Computed values

Sn3SeTe2 [P-3m1, No. 164] by PBEsol (remark: without LO-TO splitting) -> top optical phonon 142 cm⁻¹
Sr2H2ClBr [P4mm, No. 99], shear strain of +6.75% between the [110] and [001] directions by PBEsol (remark: without LO-TO splitting) -> top optical phonon 952 cm⁻¹
Cd2SSe [P-4m2, No. 115], +3% biaxial (001) strain at constant perpendicular cell length by vdW-DF-cx (remark: without LO-TO splitting) -> top optical phonon 226 cm⁻¹
AlInP2 [R3m, No. 160], fixed GaAlP2 cell by PBEsol (remark: without LO-TO splitting) -> top optical phonon 484 cm⁻¹
NbLiO2 [P6_3/mmc, No. 194], biaxial ε∥ = +1%, (0001) plane by WC (remark: without LO-TO splitting) -> top optical phonon 688 cm⁻¹
MoW2Se9 [Cmmm, No. 65] by PET-OMAD-S (machine-learned potential) (remark: without LO-TO splitting) -> top optical phonon 263 cm⁻¹
3C-AlN, biaxial ε∥ = +2%, (111) plane by MACE-MPA-0+D3(BJ) (machine-learned potential) (remark: without LO-TO splitting) -> top optical phonon 621 cm⁻¹ [experiment: AlN (F-43m): highest zone-centre phonon = 646 cm⁻¹ (film, infrared spectroscopic ellipsometry)]
Pb2Ir3La [P6/mmm, No. 191] by PBEsol (remark: without LO-TO splitting) -> top optical phonon 196 cm⁻¹
Ti2SnN2O [I4mm, No. 107] by PBEsol (remark: without LO-TO splitting) -> top optical phonon 608 cm⁻¹
LuLaO2S [P3m1, No. 156], biaxial ε∥ = +1.5%, (0001) plane by SevenNet-l3i5 (machine-learned potential) (remark: without LO-TO splitting) -> top optical phonon 684 cm⁻¹
tetragonal BiOCl by PBE+D3(BJ) (remark: without LO-TO splitting) -> top optical phonon 466 cm⁻¹
TaNS [C2/m, No. 12] by SevenNet-l3i5 (machine-learned potential) (remark: doubtful: it relaxed to a cell whose proportions differ from the given one's by over 8%; without LO-TO splitting) -> top optical phonon 789 cm⁻¹
Ga2TeSe [Cm] by PET-OMat-S+D3(BJ) (machine-learned potential) (remark: without LO-TO splitting) -> top optical phonon 287 cm⁻¹
GaAl2N3 [P3m1] by PBEsol (remark: without LO-TO splitting) -> top optical phonon 772 cm⁻¹
Ga6WHf [C2/m, No. 12] by SevenNet-l3i5 (machine-learned potential) (remark: without LO-TO splitting) -> top optical phonon 197 cm⁻¹
MoCaSr2O6 [Fm-3m, No. 225], pressure: 4.5 GPa by PET-OMat-S (machine-learned potential) (remark: without LO-TO splitting) -> top optical phonon 838 cm⁻¹
PbZnTe2, sheet, +0.5% biaxial strain in its plane by PET-MAD-S 1.6 (machine-learned potential) (remark: without LO-TO splitting) -> top optical phonon 207 cm⁻¹
ScLiS2 [R-3m, No. 166], -3% biaxial (0001) strain at constant perpendicular cell length by r2SCAN (remark: without LO-TO splitting) -> top optical phonon 395 cm⁻¹
Hf2SrBaO6 [P4/mmm, No. 123] by PBE (remark: without LO-TO splitting) -> top optical phonon 752 cm⁻¹
CeCuSnH [P-3m1] by PBE (remark: without LO-TO splitting) -> top optical phonon 1191 cm⁻¹
GeSn4C5 [R3m] by PET-OMAD-S (machine-learned potential) (remark: without LO-TO splitting) -> top optical phonon 1217 cm⁻¹
B2 AlCo, uniaxial [111] strain of +4.5%, laterally clamped by PBE (remark: without LO-TO splitting) -> top optical phonon 331 cm⁻¹
BaSrH4 [P4/mmm, No. 123] by AM05 (remark: without LO-TO splitting) -> top optical phonon 965 cm⁻¹
AlScYN3 [P3m1, No. 156] by r2SCAN (remark: without LO-TO splitting) -> top optical phonon 681 cm⁻¹
SnSi2Ge3 [Imm2, No. 44] by GFN1-xTB (tight binding) (remark: without LO-TO splitting) -> top optical phonon 351 cm⁻¹
Zr2As2ClBr, nanosheet by LDA (remark: without LO-TO splitting) -> top optical phonon 280 cm⁻¹
CrNbS4 [P-6m2] by LDA (remark: doubtful; without LO-TO splitting) -> top optical phonon 463 cm⁻¹
SnSeTe, nanosheet by MACE-MPA-0 (machine-learned potential) (remark: without LO-TO splitting) -> top optical phonon 193 cm⁻¹
GaTe, nanosheet, under an in-plane biaxial strain of -1.2% by LDA (remark: without LO-TO splitting) -> top optical phonon 299 cm⁻¹
alpha-BiB3O6 [C2, No. 5], biaxial ε∥ = +2.25%, (100) plane by PET-MAD-S 1.6 (machine-learned potential) (remark: doubtful: it relaxed to a cell whose proportions differ from the given one's by over 8%; without LO-TO splitting) -> top optical phonon 1433 cm⁻¹ [experiment: unstrained BiB3O6 (C2): highest zone-centre phonon = 1484 cm⁻¹ (single crystal, 300 K, polarized infrared reflectivity)]
ZnHgSeTe [R3m, No. 160], fixed CdZnSeTe cell by PBEsol (remark: without LO-TO splitting) -> top optical phonon 184 cm⁻¹
L10 FeNi [P4/mmm, No. 123] by SevenNet-l3i5 (machine-learned potential) (remark: without LO-TO splitting) -> top optical phonon 236 cm⁻¹